At the RS-DDH level, beta-zinc molybdate shows a calculated widest band gap in the vicinity of the Fermi level of 3.986 eV and a calculated E$_{gap}$ (HOMO-LUMO) of 3.986 eV. As measured, ZnMoO4 (P2/c) has an optical gap of 3.17 eV (at an unstated temperature, by optical absorption, on a powder of microcrystals).
According to r2SCAN, Cr substituting for Ge in ilmenite-type ZnGeO3 in R-3 (1 in 8) (remark: doubtful: the run may have ended in a false, metastable or unconverged electronic or spin state) has a substitutional energy of -0.43 eV.